Calculated properties

Sn5Si3 (space group P3m1) by GFN1-xTB (tight binding) → arithmetic mean of the Voigt and Reuss shear moduli 17.61 GPa, VRH Young's modulus 47.41 GPa, elastic modulus C11 68.52 GPa, elastic modulus C12 34.94 GPa, elastic modulus C13 41.08 GPa, elastic modulus C33 103.8 GPa
Zn₄Te₃Se (space group P4̄3m, no. 215) by Stillinger-Weber (force field) → softest optical mode frequency at q = 0 (negative if unstable) 89.08 cm-1
MgGePBi (space group R3m, no. 160), uniaxially strained by +1.6% along [11̄00] by DFT (PBE) (remark: doubtful: the k-mesh, or the interpolation on it, may be too coarse) → uniaxial stress σ (positive in tension) 1.207 GPa
Ta₃LaPb₃O₁₂ (space group R3m, no. 160) by DFT (PBEsol) → theoretical minimum direct band gap 2.939 eV
AlGaN₂ (space group P3m1, no. 156) by DFT (PBE) → mass density 4.617 g/cm^3, mean nearest-neighbour (NN) spacing 1.927 angstrom, lattice constant a 3.175 angstrom, lattice constant c 15.42 angstrom, mean distance between the gallium site and the 4 closest atoms 1.957 angstrom
Li2TaVO6 (space group R3) by DFT (PBE) (remark: doubtful) → conduction-band effective mass 2.51 m0
cubic BaTiO3 (space group Pm-3m), -0.75% biaxial strain in the (001) plane by optB88-vdW → conduction-band effective mass 0.59 m0; vs lab value: unstrained BaTiO3 (phase not stated): electron mass = 10 m_e (smallest effective mass, slightly oxygen-deficient)
GaCsOS (space group Pmm2, no. 25), fixed CsGaOSe cell by TPSS → electronic density of states near the Fermi level (within about 0.2 eV) 0.045 states/eV per atom
WGeSi (space group I4mm, no. 107), ε_biax = +1.5% in the (001) plane by DFT (PBE) → out-of-plane strain normal to (001) -0.603 %
forsterite (Mg2SiO4) (space group Pnma), +1.5% uniaxial strain along [100] by DFT (r2SCAN) → V/N 10.4 Å^3/atom; vs lab value: unstrained Mg2SiO4 (Pnma): volume = 10.37 Å³/atom (diffraction)
ZrPbSe₂Te, 2D sheet by DFT (r2SCAN) (remark: doubtful: it includes the strain energy of another functional's geometry) → heat of formation -0.96 eV per atom
GeSc2TiO6 (space group R3), -1% biaxial strain in the (0001) plane by PET-OMAD-S+D3(BJ) (machine-learned potential) → strain energy 1.904 meV/atom, avg. in-plane stress (+ = tension) -2.603 GPa
Sn₂ZnMgO₆ (space group R3, no. 146), ε_biax = +0.75% in the (0001) plane by r²SCAN+D3(BJ) → theoretical minimum direct band gap 2.690 eV
ScGaAlN3 (space group Imm2), -1% biaxial strain in the (001) plane by DFT (PBE) (remark: without LO-TO splitting) → top zone-centre optical mode 625 cm-1
AlPO4 (space group I-4) by PBE+D3(BJ) (remark: doubtful) → directionally averaged hole effective mass (harmonic mean) 7.313 m0
Cu₂CdMgO₄ (space group P3m1, no. 156) by SevenNet-0 (machine-learned potential) → bulk elastic modulus 116 GPa
NiAs-type magnesium telluride (space group P6₃/mmc, no. 194), ε_biax = +2% in the (101̄0) plane by DFT (r2SCAN) → softest optical mode frequency at q = 0 (negative if unstable) 85.95 cm-1
V₆Na₃N₁₁ (space group P4bm, no. 100), at 2.5 GPa by DFT (PBEsol) → theoretical energy band gap 0.81 eV
NbScCa₂O₆ (space group P4/mmm, no. 123) by DFT (PBE) → theoretical minimum direct band gap 1.470 eV
In₃ScN₄ (space group Pm3̄m, no. 221), uniaxially strained by +2.4% along [111] by PBE0 (remark: doubtful: the step to a band edge, which was taken from another method's bands, may not hold here) → theoretical minimum direct band gap 2.016 eV
MoW₂ZrN₄ (space group P2/m, no. 10), uniaxially strained by +1.6% along [100] by SevenNet-0 (machine-learned potential) → strain energy 2.778 meV/atom, uniaxial stress σ (positive in tension) 5.228 GPa
InBi₈LiTe₁₄ (space group P2/m, no. 10), uniaxially strained by -1.5% along [010] by PBE+D3(BJ) → V/N 32.1 Å^3/atom
SrBa₂O₃ (space group P3̄m1, no. 164), at 3 GPa by rigid-ion Morse (force field) → V/N 18.6 Å^3/atom
indium monotelluride, 2D sheet, fixed InSe cell by DFT (PBEsol) (remark: without LO-TO splitting) → top zone-centre optical mode 224 cm-1
alpha-Ga2O3 (space group R-3c) by GW (G₀W₀@PBE) → theoretical energy band gap 4.51 eV; vs lab value: band gap = 5.1 eV (α, corundum)
potassium copper trichloride (space group Pm3̄m, no. 221) by optB88-vdW → V/N 22.9 Å^3/atom; vs lab value: KCuCl3 (P21/c): volume = 24.06 Å³/atom (diffraction)
GeAs₂STe₃ (space group Imm2, no. 44) by SevenNet-0 (machine-learned potential) (remark: doubtful: it relaxed to a cell whose proportions differ from the given one's by over 8%) → heat of formation 0.04 eV per atom
GaInSc₂O₆ (space group P3̄m1, no. 164) by DFT (PBE) → heat of formation -2.47 eV per atom
Sr₃Si₂As₄ (space group C2/c, no. 15) by DFT-LDA → conduction-band effective mass 0.41 m0
CdMgTe₂ (space group P3m1, no. 156), uniaxially strained by -3% along [112̄0] by DFT-LDA → theoretical energy band gap 1.19 eV
zinc-blende boron phosphide (space group F4̄3m, no. 216) by DFT (PBEsol) → conduction-band effective mass 0.31 m0; vs lab value: electron mass = 0.67 m_e (zincblende, 300 K)
antimony(III) oxide, 2D sheet by hybrid DFT (HSE06) → theoretical energy band gap 4.65 eV